{"compound": "Pb2SBr2", "space_group": "#63", "system": "nanosheet, 2L", "method": "r²SCAN+rVV10", "average nearest-neighbor distance [Å]": 2.879, "separation of the outermost nuclei along the surface normal [Å]": 11.98, "average interlayer spacing [Å]": 6.828}
{"compound": "Hf2SSe3", "space_group": "P2/m", "method": "HSE06+D3", "calculated minimum vertical band gap [eV]": 1.399, "orientationally averaged effective hole mass (harmonic average) [m0]": 0.284, "experimental value": "Hf2SSe3 (alloy, P-3m1): band gap 1.35 eV (300 K, optical absorption edge)"}